CsF6KPb (P3m1) / DFT-PBEsol (remark: doubtful) / hole mass (harmonic mean over directions) 6.014 m_e
PdZnZr4 (P4/mmm) / PET-OMat-S (machine-learned potential) / lowest optical phonon at the zone centre (negative if imaginary) 76.48 cm⁻¹
Cu4HfPd (F-43m) / DFT (LDA) / calculated band gap 0.0 eV
Ag2ScZn3 (P6/mmm), at the lattice parameters of ScPd2Zn3 / HSEsol / density of states within about 0.2 eV of the Fermi level 0.345 states/eV per atom
HfOSc2Ta (P4/mmm) / CHGNet 0.3.0 (machine-learned potential) / volume 18 Å³/atom
CdPb4Se4Te (I4/m) / PET-OMAD-S (machine-learned potential) / lowest optical phonon at the zone centre (negative if imaginary) 28.36 cm⁻¹
Bi5O12SbW (P1), +4.5% (010) biaxial strain / DFT-HSE06 / calculated smallest direct gap 3.550 eV
SrAl4O7 (C2/c), +1% uniaxial strain along [010] / DFT-r2SCAN / energy relative to the unstrained cell 0.685 meV/atom / uniaxial stress, positive in tension 1.685 GPa
Zr3PdAl3Si2 (P-62m) / DFT-PBEsol / energy of formation -0.8 eV/atom
Rh3Ru (I4/mmm) / DFT-PBEsol (remark: without LO-TO splitting) / top optical phonon 222 cm-1
OSc3Zr (Pm-3m) / rSCAN / energy of formation -1.2 eV/atom
Cu2PdSr (R-3m) / MACE-MPA-0 (machine-learned potential) / elastic constant C44 12.66 GPa / Poisson's ratio (Hill average) 0.333 / longitudinal speed of sound in a polycrystal 3.634 km/s / transverse speed of sound in a polycrystal 1.820 km/s / elastic Debye temperature 219.3 K
Ir3Rh (Pm-3m) / DFT-r2SCAN / density of states within about 0.2 eV of the Fermi level 1.006 states/eV per atom / Drude plasma energy (mean over directions) 10.03 eV / resistivity times mean free path, ρλ (mean over directions) 3.844 10⁻¹⁶ Ω m²
AlLaSSe (Pm), +1.6% biaxial strain parallel to (001), zero out-of-plane strain / DFT-HSE06 / lowest optical phonon at the zone centre (negative if imaginary) 118.5 cm⁻¹
Mg4CdZnO6 (C2/m) / r²SCAN-L (remark: doubtful: it includes the strain energy of another functional's geometry) / energy of formation -2.3 eV/atom
Ni6Zn2N (Fm-3m) / DFT-r2SCAN / lattice constant a 7.231 Å / density 8.730 g/cm³ / mean distance to the nearest neighbour 2.007 Å
delta′-NTi2, -1% (001) biaxial strain / DFT-HSE06 / calculated band gap 0.0 eV
purple plague (Al2Au) / DFT (LDA) / volume 18 Å³/atom; vs expt.: volume = 18.00 Å³/atom (diffraction)
vacancy-ordered double perovskite Cl6Cs2Pb / PET-MAD-S 1.6 (machine-learned potential) / energy of formation -1.6 eV/atom
YLu3S8 (P1) / DFT-r2SCAN (remark: without LO-TO splitting) / top optical phonon 522 cm-1
HfInPd6 (P4/mmm) / DFT-PBEsol / energy of formation -0.7 eV/atom
Ba3Lu4O9 (R3), -1.2% biaxial strain in the (10-10) plane / DFT-r2SCAN / volume 16 Å³/atom; vs expt.: unstrained Ba3Lu4O9 (R3): volume = 16.24 Å³/atom (diffraction)
GeNi2O4 (Fd-3m), +2% (001) biaxial strain / DFT-PBEsol / largest spin moment on one atom 1.562 μB / energy relative to the unstrained cell 6.888 meV/atom / mean in-plane stress, positive in tension 5.452 GPa; vs expt.: unstrained GeNi2O4 (cubic, Fd-3m): ordered moment = 2.2 μB (for Ni, 4.2 K)
MoNi (P4/nmm), on the lattice of TaNi / WC / density of states within about 0.2 eV of the Fermi level 1.465 states/eV per atom / mean Fermi velocity 2.019 10⁵ m/s
ordered ZrS0.75Se0.25Te (P3m1) / rVV10 / bulk modulus 32 GPa
CdSeSnTe (P6_3mc) / DFT-HSE06 / calculated band gap 0.8 eV
In2AsSb (I-42d) / vdW-DF2 / volume 36 Å³/atom
Cr3MoNb2 (R-3m) / PET-OMat-S (machine-learned potential) / lowest optical phonon at the zone centre (negative if imaginary) 151.8 cm⁻¹
Ti3MoGe2 (P-3m1) / DFT-HSE06 (remark: doubtful: it includes the strain energy of another functional's geometry) / energy of formation -0.5 eV/atom
ordered In0.125Ga0.375Al0.5Sb (R3m) / PET-OMat-S (machine-learned potential) / lowest optical phonon at the zone centre (negative if imaginary) 22.77 cm⁻¹ / mean lattice thermal conductivity at 300 K 11.18 W/(m K) / lattice thermal conductivity across the c axis at 300 K 12.90 W/(m K) / lattice thermal conductivity along the c axis at 300 K 7.754 W/(m K) / mean lattice thermal conductivity at 300 K with a single isotope of each element 11.31 W/(m K)
Te (Pm-3m), external pressure of 1.5 GPa / DFT-r2SCAN / density of states within about 0.2 eV of the Fermi level 0.531 states/eV per atom / mean Fermi velocity 16.34 10⁵ m/s / Drude plasma energy (mean over directions) 10.95 eV / resistivity times mean free path, ρλ (mean over directions) 6.734 10⁻¹⁶ Ω m²
ordered Mg0.5Zn0.5KF3 (Fm-3m), at the lattice parameters of MgZnTl2F6 / DFT-HSE06 / calculated band gap 7.7 eV